Computed values

Compound	Space group	Case	observed	Functional	Result
columbite-type tin dioxide	-	(001) surface plane, 7.9 Å thick film	SnO2 (rutile, P42/mnm): ionisation energy = 8.5 eV	HSE06@PBE	E_vac − E_VBM 8.62 eV
Cd2Hg2MgZn3Se8	Cm	-	-	DFT (PBE)	hole effective mass m_h* harmonically averaged over directions 0.131 mₑ; CdHgZn2Se4–CdHgMg2Se4 mixing energy (Pmm2 endmembers as reference) 1.460 meV/atom